1. Lu2Cu2SrPbSe6 (Amm2): MS-PBEl (remark: doubtful: it includes the strain energy of another functional's geometry) formation enthalpy -1.2 eV per atom
2. HfNiCuAl (P-3m1): SevenNet-0 (machine-learned potential) formation enthalpy -0.5 eV per atom
3. Be2CdSnTe4 (C2): HSE06 (remark: doubtful: it includes the strain energy of another functional's geometry) formation enthalpy -0.3 eV per atom
4. CdLi2STe (P3m1): GGA-PBEsol formation enthalpy -0.9 eV per atom
5. Cu2NiSn (P4/mmm): MACE-MPA-0 (machine-learned potential) formation enthalpy 0.0 eV per atom; vs expt.: Cu2NiSn (alloy, Fm-3m): formation enthalpy = -56.39 kJ/mol (298 K, tin solution drop calorimetry)
6. BrIN2Sn2 (Pmm2): rev-vdW-DF2 formation enthalpy -0.2 eV per atom
7. Ga7N2P2Sb3 (R3m): vdW-DF2 (remark: doubtful: it includes the strain energy of another functional's geometry) formation enthalpy 0.1 eV per atom
8. S3Se2TeTi3 (P3m1): rev-vdW-DF2 formation enthalpy -1.2 eV per atom
9. AsCdKNaSbZn (P3m1): r²SCAN formation enthalpy -0.5 eV per atom
10. AgAl6NiRu2 (Amm2): PET-OMat-S (machine-learned potential) formation enthalpy -0.5 eV per atom
11. ReSTe (Cm): HSE06 (remark: doubtful: it includes the strain energy of another functional's geometry) formation enthalpy -0.2 eV per atom
12. B2Ta3 (P4/mbm): r2SCAN+SOC formation enthalpy -0.7 eV per atom
13. Cr2NiPt5 (I4/mmm): r2SCAN+rVV10 formation enthalpy -0.3 eV per atom
14. AuGaS2 (I-42d): GGA-PBEsol formation enthalpy -0.4 eV per atom
15. Fe6CoNi5 (P2/m): MS1 (remark: doubtful: it includes the strain energy of another functional's geometry) formation enthalpy -0.1 eV per atom
16. Al3As2In3Sb4 (P3m1): PET-OMat-S (machine-learned potential) formation enthalpy -0.2 eV per atom